Co4TmB4 in #137 was studied in PBE, where its cell length a equals 4.986 Å and its c lattice constant equals 6.935 Å. In experiments on Co4TmB4 (P42/nmc), a = 5.009, c = 6.98 Å (298 K).
Bi4PO4I in C2/m was studied in PBEsol, where its cell length a equals 12.70 Å, its length of lattice vector b equals 3.860 Å, its c lattice constant equals 8.145 Å, its theoretical density equals 9.118 g cm⁻³, its ⟨d_NN⟩ equals 2.420 Å and its conventional unit-cell parameter β equals 105.3 deg.
Within LDA, HFeSe2 in #58 ((100)-plane biaxial strain: +4.5%) is found to have a cell length a of 4.956 Å, a length of lattice vector b of 6.001 Å, a c lattice constant of 3.740 Å, a theoretical density of 6.414 g cm⁻³, a ⟨d_NN⟩ of 1.879 Å and a shortest Se–neighbor distance in the first coordination shell of 1.705 Å.
Within LDA, Ti5HfN6 in #12 is found to have a cell length a of 9.918 Å, a length of lattice vector b of 2.998 Å, a c lattice constant of 8.467 Å, a theoretical density of 7.319 g cm⁻³, a ⟨d_NN⟩ of 2.078 Å and a conventional unit-cell parameter β of 115.2 deg.
Within PBE, Al7SrBaGe in #99 is found to have a cell length a of 4.563 Å, a c lattice constant of 10.98 Å, a theoretical density of 3.533 g cm⁻³ and a ⟨d_NN⟩ of 2.821 Å.
Within PBE, SnPb3Te4 in #123 is found to have a cell length a of 4.614 Å, a c lattice constant of 13.09 Å, a theoretical density of 7.453 g cm⁻³ and a ⟨d_NN⟩ of 3.249 Å.
Within PBE, AlFe2B2 MAB phase is found to have a cell length a of 2.915 Å, a length of lattice vector b of 11.02 Å, a c lattice constant of 2.852 Å, a theoretical density of 5.810 g cm⁻³, a ⟨d_NN⟩ of 2.011 Å and a shortest Al–neighbor distance in the first coordination shell of 2.274 Å. In the lab, it shows a = 2.925, b = 11.033, c = 2.868 Å (neutron powder diffraction, on the paper's own axes).
Within PBEsol, CoFeB2 in #11 is found to have a cell length a of 3.921 Å, a length of lattice vector b of 3.003 Å, a c lattice constant of 5.182 Å, a theoretical density of 7.425 g cm⁻³, a ⟨d_NN⟩ of 1.950 Å and a conventional unit-cell parameter β of 90.65 deg.